First-principles data

Crystal & Space group & Case & Theory & Remark & Result & measured \\
\hline
AgF$_5$Fr & C2/m, no. 12 & - & PET-MAD-S 1.6 (machine-learned potential) & - & softest optical mode frequency at q = 0 (negative if unstable) -57.14 cm-1 & - \\
Lu$_2$NO & R-3m, no. 166 & - & DFT-r2SCAN & - & ΔH$_f$ -2.59 eV/atom & - \\
Ca$_2$SnTe$_3$ & P-3m1, no. 164 & - & TPSSh & - & computed minimum vertical band gap 1.767 eV & - \\
ordered Sn$_{1.25}$Si$_{0.75}$Pb & P3m1, no. 156 & - & DFT-PBEsol & - & N(E) within ~0.4 eV of E$_F$ 0.249 states/eV per atom; Hill-averaged shear modulus G$_H$ 18.32 GPa; polycrystalline Young's modulus (Hill) 48.05 GPa; elastic stiffness constant C$_{11}$ 66.60 GPa; elastic stiffness constant C$_{12}$ 28.02 GPa; elastic stiffness constant C$_{13}$ 29.69 GPa & - \\
FePdPtTa & I-4m2, no. 119 & - & PET-OMat-S (machine-learned potential) & - & B$_0$ 140 GPa & - \\
Ga$_3$InPSb$_3$ & P3m1, no. 156 & [0001] axis strained uniaxially by +1% & DFT-r2SCAN & without LO-TO splitting & highest optical phonon frequency at Γ 335 cm-1 & - \\
GePbS4 & I-4 & - & DD-RSH-CAM & - & computed minimum vertical band gap 2.317 eV & - \\
GeNiPd & P4/nmm, no. 129 & [110] axis strained uniaxially by +1.5% & DFT (LDA) & - & N(E) within ~0.2 eV of E$_F$ 0.161 states/eV per atom; total energy per atom referenced to zero strain 1.978 meV per atom; uniaxial stress (tension positive) 3.194 GPa & - \\
CuAu-type In$_{0.5}$Ga$_{0.5}$P & - & - & DFT-PBEsol & - & V/N 22.6 Å³/atom & - \\
Ga6Si5 & R-3c & on the lattice of Al6Si5 & DFT-r2SCAN & - & softest optical mode frequency at q = 0 (negative if unstable) 52.95 cm-1 & - \\
Hf$_3$InMn$_2$ & Cmmm, no. 65 & - & HISS & doubtful: a missing or small moment may come from starting with too little spin, or none & softest optical mode frequency at q = 0 (negative if unstable) 72.98 cm-1 & - \\
LaPdSiZn$_2$ & I4mm, no. 107 & - & DFT-PBEsol & - & resistivity ρ at 300 K 17.6 μΩ·cm & - \\
Au2AgSn & P4/mmm & - & PET-OMat-S (machine-learned potential) & - & elastic stiffness constant C$_{44}$ 21.37 GPa; VRH Poisson's ratio 0.414 & - \\
LaO2 & I41/amd & - & DFT-r2SCAN & - & V/N 20.7 Å³/atom & - \\
FePt$_5$ & Cmmm, no. 65 & - & DFT-r2SCAN & - & magnetic moment 0.87 μ_B/atom & - \\
CaLaPdZn & F-43m, no. 216 & - & DFT-r2SCAN & - & N(E) within ~0.2 eV of E$_F$ 0.687 states/eV per atom; Fermi velocity averaged over the Fermi surface 4.891 10⁵ m/s; direction-averaged Drude plasma frequency 4.611 eV; product of resistivity and electron mean free path, averaged over directions 12.68 10⁻¹⁶ Ω m² & - \\
In$_2$IrSr & Cmcm, no. 63 & - & PET-OMat-S (machine-learned potential) & - & ΔH$_f$ -0.41 eV/atom & - \\
AsCa$_2$SbZn & Cmc2$_1$, no. 36 & - & DFT-r2SCAN & - & ΔH$_f$ -1.05 eV/atom & - \\
Cu$_2$Ir$_2$Ni & R-3m, no. 166 & - & PET-OMat-S (machine-learned potential) & - & ΔH$_f$ 0.09 eV/atom & - \\
β-beryllium oxide & - & pressurized to 10 GPa & DFT-r2SCAN & - & softest optical mode frequency at q = 0 (negative if unstable) 173.9 cm-1; average κ$_L$ at 300 K 261.2 W/m·K; lattice contribution to the thermal conductivity normal to the c axis at 300 K 207.9 W/m·K; phonon thermal conductivity along the c-axis at 300 K 367.7 W/m·K; direction-averaged lattice contribution to the thermal conductivity at 300 K with every element isotopically pure 264.0 W/m·K & BeO (P63mc) at ambient pressure: thermal conductivity = 210 W/(m K) (300 K), thermal conductivity = 272 W/(m K) (ceramic, 300 K, 2% porosity); BeO (bromellite, P63mc) at ambient pressure: thermal conductivity = 370 W/(m K) (in the basal plane) \\
Se$_3$SnTeZn$_3$ & Pm, no. 6 & - & DFT-r2SCAN & - & computed band gap E$_g$ 1.08 eV & - \\
Al$_2$La$_2$Sr & Cmmm, no. 65 & - & rVV10 & doubtful: it includes the strain energy of another functional's geometry & ΔH$_f$ -0.23 eV/atom & - \\
Au$_3$W & Pmmm, no. 47 & same cell size and shape as WPt$_3$ & DFT-HSE06 & - & N(E) within ~0.2 eV of E$_F$ 0.462 states/eV per atom; Fermi velocity averaged over the Fermi surface 5.064 10⁵ m/s & - \\
AgNTi$_2$Zr & P4/mmm, no. 123 & [110] axis strained uniaxially by +2% & DFT-r2SCAN & - & mean lateral strain ε$_{lat}$ -0.511 % & - \\
Ta$_3$W & Immm, no. 71 & - & DFT-r2SCAN & - & N(E) within ~0.4 eV of E$_F$ 1.030 states/eV per atom; max. Γ phonon freq. (computed cell) 183.1 cm-1 & - \\
Al4SiC4 & P63mc & +1.5% uniaxial strain along [11-20] & DFT-r2SCAN & - & V/N 11.3 Å³/atom & unstrained Al4SiC4 (P63mc): volume = 11.20 Å³/atom (298 K, diffraction) \\
calcium squarate & I4$_1$/amd, no. 141 & - & DFT-r2SCAN & without LO-TO splitting & highest optical phonon frequency at Γ 2281 cm-1 & - \\
molybdenum phosphide & P-6m2, no. 187 & +1.5% [11-20]/[1-100] shear strain & WC & - & N(E) within ~0.2 eV of E$_F$ 0.408 states/eV per atom; Fermi velocity averaged over the Fermi surface 5.993 10⁵ m/s & - \\
MoNbTaW & P4mm, no. 99 & - & PET-OMat-S (machine-learned potential) & - & V/N 17.0 Å³/atom & - \\
Ba$_4$O$_{12}$PbZr$_3$ & Im-3m, no. 229 & +1.6% [111] uniaxial strain, lateral dimensions fixed & SevenNet-l3i5 (machine-learned potential) & without LO-TO splitting & highest optical phonon frequency at Γ 715 cm-1 & - \\
monoclinic CdH$_2$O$_2$ & - & +1% equibiaxial strain in (001) & DFT-HSE06 & - & computed minimum vertical band gap 3.541 eV & - \\
AuMoTi$_2$ & P4/mmm, no. 123 & - & AM05 & - & V/N 15.8 Å³/atom & - \\